Calculated properties

Formula; Space group; System; Functional; Remark; Calculated electronic band gap [eV]; lab value
PbAg₂Br₄; C2/m, monoclinic; -0.75% biaxial strain in the (010) plane; HSE; doubtful: the k-points may have missed a band edge, or a crossing of bands; 3.50; -
C₄N₆; Cmce, orthorhombic; at 2 GPa; rVV10; -; 1.17; -
ZnK₂Cs₂P₂; R3̄m, rhombohedral; -0.75% biaxial strain in the (11-20) plane; vdW-DF3-opt1; -; 0.84; -
wolframite-type TaGaO₄; -; -; B3LYP; -; 5.38; band gap 4.61 eV (powder, diffuse reflectance)